| crystal | symmetry | case | functional | calculated bandgap [eV] | observed |
|---|---|---|---|---|---|
| NiAu2CuSn2 | Immm, No. 71 | 4 GPa | hybrid DFT (HSE06) | 0.00 | - |
| SrYAg2 | P4/mmm, No. 123 | at the lattice parameters of SrCaAg2 | TPSS | 0.00 | - |
| CaInAlGe2 | P3m1, No. 156 | at the lattice parameters of SrInAlGe2 | HISS | 0.00 | - |
| PtAl | P4/nmm, No. 129 | - | optB86b-vdW | 0.00 | PtAl (P213): band gap = 0 eV (a metal, no gap) |
| TiPt2S3Se3 | Cm, No. 8 | biaxially strained by -1.5% in the (001) plane | HSE06+D3(BJ) | 1.11 | - |
| CClN | Pmmn, No. 59 | 3 GPa | GW (G₀W₀@PBE) | 8.46 | - |
| Ba2AuO3 | Immm | - | hybrid DFT (HSE06) | 0.00 | - |
| magnesite (magnesium carbonate) | R-3c, No. 167 | biaxially strained by -0.75% in the (0001) plane | GLLB-SC | 8.48 | - |
| Zn3S2Se | P63mc, No. 186 | - | r2SCAN+D3(BJ)-ATM | 2.23 | - |
| MnGa4 | Im-3m, No. 229 | biaxially strained by +1% in the (001) plane | PBEsol+DMFT | 0.00 | unstrained MnGa4 (Im-3m): band gap = 0 eV (a metal, no gap) |
| hexagonal lithium zinc antimonide | - | - | r2SCANh | 1.23 | - |
| Cu3AuZn4 | P4/mmm, No. 123 | - | DFT (PBEsol) | 0.00 | - |